Simulation summary

[r²SCAN] tetragonal Ni₁₅FeSb₄ (P4/mmm): atomic volume = 12 Å³ per atom
[r²SCAN] orthorhombic Mg₅Ga₂ (pentamagnesium digallide) (Ibam): atomic volume = 20 Å³ per atom; vs measured: volume = 20.68 Å³/atom (diffraction)
[r²SCAN] Zr3TiC2 (R3m): atomic volume = 16 Å³ per atom
[r²SCAN] hexagonal InRhSm (P6̄2m): atomic volume = 22 Å³ per atom; vs measured: volume = 21.57 Å³/atom (diffraction)
[vdW-DF3-opt2] 1T-niobium ditelluride: atomic volume = 26 Å³ per atom; vs measured: NbTe2 (C2/m): volume = 26.20 Å³/atom (diffraction)
[r2SCAN+rVV10] trigonal In₂MgTb₃ (P3̄m1): atomic volume = 26 Å³ per atom
[r²SCAN] Hf2Co3Ni4 (C2/m): atomic volume = 13 Å³ per atom
[PBE0] trigonal ZrAg₂La₂Ca₃F₁₈ (P3), treated as non-magnetic: atomic volume = 14 Å³ per atom
[r²SCAN] monoclinic SnAg₅Pd₆ (P2/m): atomic volume = 16 Å³ per atom
[r²SCAN] antiperovskite MgCo3C (Pm-3m): atomic volume = 11 Å³ per atom
[r²SCAN] YMgGa (P-62m): atomic volume = 22 Å³ per atom; vs measured: volume = 22.47 Å³/atom (293 K, diffraction)
[r²SCAN] cubic Pt₃₂C (P4̄3m), treated as non-magnetic: atomic volume = 15 Å³ per atom
[r²SCAN] cubic GaTc₂Pa (Fm3̄m): atomic volume = 17 Å³ per atom
[r²SCAN] LiCu2Zn2 (I4/mmm): atomic volume = 13 Å³ per atom
[r²SCAN] hexagonal AlNb₂B₆ (P6/mmm): atomic volume = 9 Å³ per atom
[HSE06] SrLaGaO4 (P212121): atomic volume = 15 Å³ per atom
[r²SCAN] tetragonal Pd₂Co₃ (I4/mmm): atomic volume = 13 Å³ per atom
[r²SCAN] orthorhombic Bi₂Ba₅O₂ (Pnma): atomic volume = 36 Å³ per atom
[r²SCAN] KBiTe2 (R-3m): atomic volume = 37 Å³ per atom
[r2SCAN+rVV10] triclinic ZrK₄O₄ (P1̄): atomic volume = 20 Å³ per atom
[r2SCAN+rVV10] SnGeSe2 (Pmc21): atomic volume = 25 Å³ per atom
[r²SCAN] cubic La₃SiBr₃ (I4₁32): atomic volume = 33 Å³ per atom; vs measured: volume = 32.08 Å³/atom (diffraction)
[r²SCAN] tetragonal Pd₂NaSi₂ (I4/mmm): atomic volume = 17 Å³ per atom
[r2SCAN+rVV10] Ag4TeSe5 (I4/m): atomic volume = 22 Å³ per atom
[r2SCANh] monoclinic RhBa₁₂Na₁₅As₁₆ (Cm): atomic volume = 28 Å³ per atom
[r²SCAN] monoclinic Cd₂Sr₂P₃ (C2/m): atomic volume = 24 Å³ per atom
[r2SCAN+rVV10] AgInSnSe4 (I-4): atomic volume = 28 Å³ per atom
[r2SCAN+rVV10] Ag2ZnSnTeS3 (Cm): atomic volume = 24 Å³ per atom
[r²SCAN] tetragonal Mg₂BaGe₂ (I4/mmm): atomic volume = 25 Å³ per atom; vs measured: volume = 24.71 Å³/atom (diffraction)
[r²SCAN] triclinic W₇FeY₁₆O₄₈ (P1): atomic volume = 13 Å³ per atom
[r²SCAN] cubic Al₂₄Sr₁₆CO₄₈Se₃ (F4̄3m): atomic volume = 17 Å³ per atom
[r2SCAN+rVV10] tetragonal SnBiO₂Br (I4mm): atomic volume = 20 Å³ per atom